Calculated properties

CsMgMnF6 (space group Imma)
functional: PBE+U
V/N: 16 Å³/atom

Mg4 Pd1 (space group Ccce)
functional: PET-OMat-S (machine-learned potential)
V/N: 22 Å³/atom

Co1 O6 Ru1 V2 (space group R3), +1% biaxial strain in the (0001) plane
functional: DFT (r2SCAN)
remark: doubtful: the run may have ended in a false, metastable or unconverged electronic or spin state
V/N: 10 Å³/atom

Al2 O6 Pb1 Zr1 (space group I-42m), at 10 GPa
functional: DFT (PBE)
V/N: 10 Å³/atom

Al1 Ga3 P5 Tl1 (space group R3m)
functional: DFT (r2SCAN)
V/N: 22 Å³/atom

Ni2 Ta1 (space group I4/mmm), at 3 GPa
functional: DFT (PBE)
V/N: 13 Å³/atom
measured: Ni2 Ta1 (I4/mmm) at ambient pressure: volume = 13.23 Å³/atom (diffraction)

scandium aluminate (space group R-3c), at 10 GPa
functional: PET-OMat-S (machine-learned potential)
V/N: 9 Å³/atom
measured: ScAlO3 (Pnma) at ambient pressure: volume = 9.30 Å³/atom (293 K, diffraction)

F3 N3 Ni2 Ti2 (space group R3), -2% biaxial strain in the (0001) plane
functional: DFT (PBE)
V/N: 11 Å³/atom